First-principles data

Q: What does DFT-PBEsol give for ZrSnO₄ (Cmmm, No. 65) ((1+1) SL)?
A: The mean lattice thermal conductivity at 300 K is 26.11 W/(m K) and the mean lattice thermal conductivity at 300 K with a single isotope of each element is 26.79 W/(m K).

In the lab, SnO2 (P42/mnm) shows a thermal conductivity of 0.302 W/(cm K) (ceramic, 310.5 K, 98 wt% SnO2, bulk density 6.56 g/cm3), a thermal conductivity of 55 W/(m K) (rutile, in the basal plane) and a thermal conductivity of 98 W/(m K) (along c, 300 K).
Task: estimate the PET-OMat-S (machine-learned potential) result for rutile SnO₂ (P4₂/mnm, No. 136).
Answer: mean lattice thermal conductivity at 300 K 35.30 W/(m K), lattice thermal conductivity across the c axis at 300 K 29.14 W/(m K), lattice thermal conductivity along the c axis at 300 K 47.64 W/(m K) and mean lattice thermal conductivity at 300 K with a single isotope of each element 37.20 W/(m K)

When Si (diamond, Fd-3m) at ambient pressure is measured, the thermal conductivity is 1.5 W/(cm K).
Task: estimate the DFT-PBEsol result for Si (P2₁/m, No. 11) (under 2 GPa) (remark: doubtful: two programs disagree under PBEsol).
Answer: mean lattice thermal conductivity at 300 K 37.89 W/(m K) and mean lattice thermal conductivity at 300 K with a single isotope of each element 38.83 W/(m K)

Task: estimate the DFT-r2SCAN result for Sc₄Au₄Sn₃Ge (P4̄3m, No. 215).
Answer: mean lattice thermal conductivity at 300 K 9.094 W/(m K) and mean lattice thermal conductivity at 300 K with a single isotope of each element 9.149 W/(m K)

Measurements on TlBiS2 (R-3m) at ambient pressure find a thermal conductivity of 0.875 W/(m K) (300 K).
Task: estimate the DFT-PBEsol result for TlBiS₂ (R3̄m, No. 166) (under 0.5 GPa) (remark: doubtful).
Answer: mean lattice thermal conductivity at 300 K 1.487 W/(m K), lattice thermal conductivity across the c axis at 300 K 1.596 W/(m K), lattice thermal conductivity along the c axis at 300 K 1.269 W/(m K) and mean lattice thermal conductivity at 300 K with a single isotope of each element 1.488 W/(m K)

Q: What does PET-OMat-S (machine-learned potential) give for Mg₆GeO₈ (Fm3̄m, No. 225) (under 3 GPa)?
A: The mean lattice thermal conductivity at 300 K is 13.89 W/(m K) and the mean lattice thermal conductivity at 300 K with a single isotope of each element is 14.29 W/(m K).

Q: What does DFT-r2SCAN give for B2AsP (Pmc21)?
A: The mean lattice thermal conductivity at 300 K is 284.6 W/(m K) and the mean lattice thermal conductivity at 300 K with a single isotope of each element is 299.4 W/(m K).

Q: What does PET-OMAD-S (machine-learned potential) give for ordered Ge₀.₅Si₀.₅C (P4̄m2, No. 115)?
A: The mean lattice thermal conductivity at 300 K is 208.6 W/(m K), the lattice thermal conductivity across the c axis at 300 K is 220.2 W/(m K), the lattice thermal conductivity along the c axis at 300 K is 185.5 W/(m K) and the mean lattice thermal conductivity at 300 K with a single isotope of each element is 342.4 W/(m K).

Task: estimate the PET-OMat-S (machine-learned potential) result for ordered In₀.₂₅Ga₀.₇₅P (Pmm2, No. 25).
Answer: mean lattice thermal conductivity at 300 K 40.53 W/(m K) and mean lattice thermal conductivity at 300 K with a single isotope of each element 42.01 W/(m K)

Task: estimate the PET-OMat-S+D3(BJ) (machine-learned potential) result for karrooite (MgTi₂O₅) (Cmcm, No. 63).
Answer: mean lattice thermal conductivity at 300 K 8.617 W/(m K) and mean lattice thermal conductivity at 300 K with a single isotope of each element 8.654 W/(m K)

Measurements on LiAlO2 (P41212) find a thermal conductivity of 13.5 W/(m K) (300 K, experimental value quoted from Ortiz et al.).
Q: What does DFT-r2SCAN give for α-LiAlO2 (R-3m)?
A: The mean lattice thermal conductivity at 300 K is 28.03 W/(m K), the lattice thermal conductivity across the c axis at 300 K is 36.14 W/(m K), the lattice thermal conductivity along the c axis at 300 K is 11.81 W/(m K) and the mean lattice thermal conductivity at 300 K with a single isotope of each element is 29.44 W/(m K).

Q: What does PET-MAD-S 1.6+D3(BJ) (machine-learned potential) give for SrIn2O4 (Fd-3m)?
A: The mean lattice thermal conductivity at 300 K is 9.493 W/(m K) and the mean lattice thermal conductivity at 300 K with a single isotope of each element is 9.507 W/(m K).